DFT results

As measured, Tl2Hg3Se4 (C2/c) has a volume of 27.26 Å³/atom (293 K, diffraction).
Task: estimate the LDA result for Tl₂Hg₃Se₄ (#15) (compare: mixture).
Answer: V0 (LDA) 25.63 Å³ per atom and LDA-calculated formation enthalpy ΔHf at 0 K -0.224 eV/atom

Q: What does r2SCAN+U with independent particles and HSE06's gap, where absorption reaches 1 per μm give for BaMg2Mo3O12 (R-3c) (gap: HSE06, wavelength: 325, thickness: 500)?
A: The optical absorption edge taken at α = 1 μm⁻¹ is 5.76 eV.

In experiments on LiInSe2 (Pna21), the band gap is 2.86 eV and the density is 4.47 g/cm³ (orthorhombic).
Q: What does HSE06 give for β-NaFeO2-type LISe?
A: The calculated direct band gap is 2.64 eV, the density ρ is 4.38 g cm⁻³ and the ΔE vs. competing phases is -83 meV per atom.

Q: What does r²SCAN give for disilver trioxide (Ag₂O₃) (#43)?
A: The net spin moment is 0.00 Bohr magnetons per atom.

Q: What does r²SCAN give for Ni₂ZrSnS₆ (#146)?
A: The net spin moment is 0.00 Bohr magnetons per atom.

Q: What does r2SCAN+rVV10 give for CrMoCCl2 (P2/m)?
A: The density ρ is 4.88 g cm⁻³, the ΔE vs. competing phases is 188 meV per atom and the cohesion energy is 4.77 eV/atom.

Q: What does PBE give for LiCaBi (#62)?
A: The net spin moment is 0.00 Bohr magnetons per atom.

Q: What does r2SCAN+U give for Co3OCl4 (I212121)?
A: The density ρ is 2.85 g cm⁻³ and the ΔE vs. competing phases is 69 meV per atom.

Task: estimate the r2SCAN+U result for alpha-cobalt diiodide.
Answer: average volume per atom 33.4 Å³ per atom

Q: What does r2SCAN+rVV10 give for LuAcCl₆ (#149)?
A: The density ρ is 3.81 g cm⁻³, the ΔE vs. competing phases is 124 meV per atom and the cohesion energy is 4.70 eV/atom.

Q: What does r2SCAN+U give for Mn₅O₂(BO₃)₂ (#5)?
A: The density ρ is 4.02 g cm⁻³ and the ΔE vs. competing phases is 104 meV per atom.

Task: estimate the PBE+D3 result for C2S4F2 (P-1).
Answer: calculated band gap 0.80 eV

Task: estimate the r2SCAN+U result for Sm2MnO4 (I4/mmm) (remark: 4f levels left out).
Answer: calculated direct band gap 1.55 eV

Task: estimate the r²SCAN result for K2CoH7 (P3m1) (no spin).
Answer: density ρ 2.03 g cm⁻³ and cohesion energy 2.47 eV/atom

Task: estimate the r²SCAN result for NiFe₃S₆ (#8).
Answer: density ρ 3.94 g cm⁻³, ΔE vs. competing phases 119 meV per atom, cohesion energy 4.05 eV/atom and density of states at the Fermi level 0.31 per eV per atom

Task: estimate the r2SCAN+U result for Sr₄MnSnO₈ (#123).
Answer: density ρ 5.57 g cm⁻³ and ΔE vs. competing phases 30 meV per atom